Simulation summary

formula & space group & case & method & result & experiment \\
\hline
Ni$_3$Co$_4$Ag & Cm & - & DFT (PBEsol) & density 9.618 g/cm³; mean distance to the nearest neighbour 2.428 Å; lattice constant a 9.249 Å; lattice constant b 2.535 Å; lattice constant c 8.647 Å; β of the conventional cell 117.7 ° & - \\
V2MoZrN4 & P-6m2 & - & r2SCAN meta-GGA & density 7.235 g/cm³; mean distance to the nearest neighbour 2.119 Å; lattice constant a 2.887 Å; lattice constant c 10.97 Å; mean distance from the Zr site to its 6 nearest neighbours 2.298 Å & - \\
Ba$_2$Mg$_2$AsSbF$_2$ & P4mm & - & DFT (PBEsol) & density 4.851 g/cm³; mean distance to the nearest neighbour 2.689 Å; lattice constant a 4.459 Å; lattice constant c 9.604 Å; mean distance from the Mg site to its 8 nearest neighbours 2.967 Å & - \\
TiVO$_4$ & Pmn2$_1$ & - & DFT (PBEsol) & density 4.146 g/cm³; mean distance to the nearest neighbour 1.858 Å; lattice constant a 2.885 Å; lattice constant b 9.319 Å; lattice constant c 4.851 Å; mean distance from the Ti site to its 6 nearest neighbours 1.954 Å & - \\
monoclinic AgSbS$_2$ & C2/c & initial space group Cc & r2SCAN meta-GGA & density 5.043 g/cm³; mean distance to the nearest neighbour 2.455 Å; lattice constant a 12.78 Å; lattice constant b 4.617 Å; lattice constant c 13.26 Å; β of the conventional cell 98.62 ° & density = 5.19 g/cm³ (miargyrite), a = 12.859, c = 13.227 Å (295 K, powder XRD, on the paper's own axes) \\
Na$_2$Li$_2$RhO$_4$ & C2/m & - & r2SCAN meta-GGA & density 3.810 g/cm³; mean distance to the nearest neighbour 2.002 Å; lattice constant a 10.56 Å; lattice constant b 3.134 Å; lattice constant c 7.621 Å; β of the conventional cell 128.4 ° & - \\
CBr$_2$O$_4$ & Pna2$_1$ & - & r2SCAN+rVV10 & density 3.504 g/cm³; mean distance to the nearest neighbour 1.508 Å; lattice constant a 17.14 Å; lattice constant b 3.922 Å; lattice constant c 6.650 Å; mean distance from the O site to its first shell of neighbours 1.440 Å & - \\
ordered WS$_{0.5}$Se$_{1.5}$ & C2/m & - & r2SCAN+D3(BJ) & density 8.836 g/cm³; mean distance to the nearest neighbour 2.467 Å; lattice constant a 26.49 Å; lattice constant b 3.266 Å; lattice constant c 5.653 Å; β of the conventional cell 101.9 ° & - \\
Ti$_4$AlC$_2$Te & P$\bar{6}$m2 & - & r2SCAN meta-GGA & density 5.271 g/cm³; mean distance to the nearest neighbour 2.329 Å; lattice constant a 3.209 Å; lattice constant c 13.07 Å; mean distance from the Te site to its 6 nearest neighbours 2.801 Å & - \\
Cs$_2$LiLuI$_6$ & Fm$\bar{3}$m & - & HSE06 hybrid DFT & density 4.681 g/cm³; mean distance to the nearest neighbour 3.231 Å; lattice constant a 11.97 Å; mean distance from the Lu site to its 6 nearest neighbours 2.976 Å & - \\
La$_4$RhAg$_3$ & Pmm2 & - & DFT (PBEsol) & density 7.760 g/cm³; mean distance to the nearest neighbour 2.932 Å; lattice constant a 3.980 Å; lattice constant b 4.797 Å; lattice constant c 11.01 Å; mean distance from the Ag site to its first shell of neighbours 3.051 Å & - \\
BaSrCa$_2$Zn$_4$Ge$_4$ & C2/m & - & r2SCAN meta-GGA & density 4.987 g/cm³; mean distance to the nearest neighbour 2.756 Å; lattice constant a 19.17 Å; lattice constant b 4.324 Å; lattice constant c 7.480 Å; β of the conventional cell 112.9 ° & - \\
Al & Fm-3m & at 5 GPa & r2SCAN meta-GGA & density 2.962 g/cm³; mean distance to the nearest neighbour 2.776 Å; shortest distance from Al to another atom 2.776 Å & Al (fcc, Fm-3m) at ambient pressure: density = 2.7 g/cm³ \\
Ba$_4$Au$_4$AsPBi$_2$ & P$\bar{6}$m2 & - & r2SCAN meta-GGA & density 8.575 g/cm³; mean distance to the nearest neighbour 2.992 Å; lattice constant a 4.747 Å; lattice constant c 18.47 Å; mean distance from the Ba site to its first shell of neighbours 3.628 Å & - \\
Au$_2$Ag$_6$Bi & Immm & P = 1.5 GPa & r2SCAN meta-GGA & density 12.45 g/cm³; mean distance to the nearest neighbour 2.845 Å; shortest distance from Bi to its first shell of neighbours 3.019 Å; change in volume -1.484 % & - \\
Cd$_3$GeO & Pm$\bar{3}$m & - & r2SCAN meta-GGA & density 7.432 g/cm³; mean distance to the nearest neighbour 2.472 Å; lattice constant a 4.565 Å; mean distance from the Cd site to its 2 nearest neighbours 2.283 Å & - \\